DFT results

Crystal	Symmetry	Case	Method	Remark	Highest zone-center phonon frequency [cm⁻¹]	measured
triclinic AuSCl	#2	-	optPBE-vdW	without LO-TO splitting	401	-
CaIn2O4	Cmcm	+1.5% biaxial strain in the (100) plane, other dimensions held	SevenNet-l3i5+D3(BJ) (machine-learned potential)	without LO-TO splitting	576	-
tetragonal VPt	#123	+4.5% (100) biaxial strain	HSE	without LO-TO splitting	180	-
In4GaPAs4	R3m	-	PET-OMat-S (machine-learned potential)	without LO-TO splitting	324	-
hexagonal LaPdP	#194	-	GGA-PBEsol	without LO-TO splitting	287	-
MoPd3	R-3m	-	MACE-MPA-0 (machine-learned potential)	without LO-TO splitting	206	-
tetragonal ordered Mg0.2Cd0.8O	#82	-0.75% strain applied along the [001] axis	PBEsol0+SOC	without LO-TO splitting	526	-
rhombohedral ZnSe	#160	-	GGA-PBEsol	without LO-TO splitting	242	ZnSe (zinc blende, F-43m): highest zone-centre phonon = 205 cm⁻¹ (powder, 300 K, Raman scattering)
hexagonal NaZnP	#187	-	GGA-PBEsol	without LO-TO splitting	351	-
cubic KLuRuH6	#216	-	r²SCAN	without LO-TO splitting	1839	-
SiGe2	Imm2	-	GFN1-xTB (tight binding)	without LO-TO splitting	323	-
SiBr4	I-42m	at 1 GPa	rVV10	without LO-TO splitting	443	-
double perovskite Ba2ScSbO6	-	+0.75% (001) biaxial strain	GGA-PBEsol	without LO-TO splitting	730	-
rhombohedral YAuO2	#166	-	GGA-PBEsol	without LO-TO splitting	660	-
trigonal Be3Hg3S4Se2	#156	-	PET-OMAD-S+D3(BJ) (machine-learned potential)	without LO-TO splitting	642	-
PtS	P42/mmc	-	r²SCAN	without LO-TO splitting	473	-